Computed values

crystal  symmetry  case  method  remark  result  experiment
NpOs2Si2  I4/mmm  (100) surface, 6.2 Å film  HSE  doubtful: it includes the strain energy of another functional's geometry  surface energy per unit area 2.57 J m-2  -
Ba2CuP2O8  -  (001) film, about 13 Å thick, with S for the outermost O  PBEsol+DMFT  -  maximum long-time d-shell magnetic moment in the paramagnetic phase 0.883 μB; largest instantaneous d-shell magnetic moment 0.954 μB  -
Fe2P-type Pt2Ge  P-62m  -  r²SCAN  -  formation enthalpy -0.36 eV per atom  -
fluorite-type NiSi2  -  -  SCAN  -  V/N 13.0 A^3/atom  volume 13.17 Å³/atom (diffraction)
Sc3Zn4SnSi  P-6  -  WC  -  formation enthalpy -0.59 eV per atom  -
YBiO2Se  Cmcm  -  SevenNet-l3i5 (machine-learned potential)  -  formation enthalpy -2.00 eV per atom  -
θ-Al2O3  C2/m  Sc_Al (6-fold site), substituted fraction x = 1/24  GGA-PBEsol  -  calculated largest spacing between adjacent energy levels near the Fermi level 4.528 eV; calculated electronic gap between occupied and empty levels 4.528 eV  undoped Al2O3 (θ, C2/m): band gap 7.4 eV
InB5P3As3  Cm  -  v2-sregTM  -  electronic density of states near the Fermi level (within about 0.4 eV) 0.114 states/eV per atom  -
Ba3Sc2ZrO9  P-3m1  neutral V_Ba (site 1 of 2), 30-atom supercell  HSE  -  electronic density of states near the Fermi level (within about 0.4 eV) 0.646 states/eV per atom  -
rock-salt CdS  Fm-3m  Er_Cd, substituted fraction x = 1/16  r²SCAN  doubtful  net μ_spin per cell 2.251 μB; largest local spin magnetic moment μ_spin 2.551 μB  -
geikielite (MgTiO3)  R-3  -  r2SCAN+D3(BJ)  -  formation enthalpy -3.28 eV per atom  formation enthalpy -1570 kJ/mol (298 K, Kubaschewski's thermochemical tables)
Zr2O  P42/mnm  -  GGA-PBEsol  -  V/N 15.6 A^3/atom  -
Sr2CoCuP2  P-6m2  neutral Sr vacancy, 24-atom cell  r²SCAN  doubtful  net μ_spin per cell 7 μB  -
V3Ru  Cmcm  -  DFT-LDA  -  electronic density of states near the Fermi level (within about 0.2 eV) 0.576 states/eV per atom  -
In2Al5GaTe4S4  Cm  -  r2SCAN+D3(BJ)  -  V/N 27.0 A^3/atom  -
LiCu2Si  Fm-3m  Cd_Cu, substituted fraction x = 1/16  GGA-PBEsol  -  electronic density of states near the Fermi level (within about 0.4 eV) 0.210 states/eV per atom  -